{"compound": "Bi₃SbTe₆", "space_group": "Cm", "system": "2D sheet, 3 monolayers", "method": "PBE0@PBE", "theoretical smallest direct gap [eV]": 1.306}
{"compound": "AlN", "space_group": "P6̄m2", "method": "HSE06@PBE", "theoretical smallest direct gap [eV]": 3.162, "experimental value": "AlN (F-43m): smallest direct gap 5.93 eV (film, spectroscopic ellipsometry)"}
{"compound": "Hg₂P₃Cl", "space_group": "C2/c", "method": "PBE0@PBE", "theoretical smallest direct gap [eV]": 2.921}
{"compound": "HfZrO₄", "space_group": "P2₁/m", "system": "(010) face, film thickness 7.1 Å", "method": "HSE", "theoretical smallest direct gap [eV]": 5.178}
{"compound": "hexagonal InN", "system": "(101̄0) face, film thickness 6.1 Å", "method": "HSE", "theoretical smallest direct gap [eV]": 1.364, "experimental value": "bulk InN (P63mc): band gap 0.7 eV (approximate)"}
{"compound": "Ga₂AlN₃", "space_group": "P3m1", "system": "(112̄0) face, film thickness 7.9 Å", "method": "PBE0@PBE", "theoretical smallest direct gap [eV]": 3.780, "experimental value": "Ga2AlN3 (alloy, P63mc): band gap 4.09 eV (film, photoluminescence peak)"}
{"compound": "chalcopyrite CuAlSe₂", "space_group": "I4̄2d", "system": "(110) face, film thickness 5.9 Å", "method": "PBE+D3(BJ)", "theoretical smallest direct gap [eV]": 0.860, "experimental value": "bulk CuAlSe2 (chalcopyrite, I-42d): band gap 2.7 eV (direct)"}
{"compound": "MgV₂O₆", "space_group": "C2/m", "system": "(010) face, film thickness 6.9 Å", "method": "HSEsol", "theoretical smallest direct gap [eV]": 4.294}
{"compound": "InGaSSe", "space_group": "R3m", "method": "PBE+D3(BJ)", "theoretical smallest direct gap [eV]": 0.589}
{"compound": "diamond cubic Si", "space_group": "Fd-3m", "system": "(111) surface, 9.5 Å film, hydrogen-capped", "method": "HSE06@PBE", "theoretical smallest direct gap [eV]": 2.445, "experimental value": "bulk Si (Fd-3m): smallest direct gap 3.4 eV (298 K, at Γ)"}
{"compound": "Bi₂NbVO₈", "space_group": "I4̄m2", "system": "(100) face, film thickness 7.4 Å", "method": "GGA-PBEsol", "theoretical smallest direct gap [eV]": 2.990}
{"compound": "In₂SeS", "space_group": "P3m1", "system": "2D sheet, 3 monolayers", "method": "PBE+D3", "theoretical smallest direct gap [eV]": 1.040}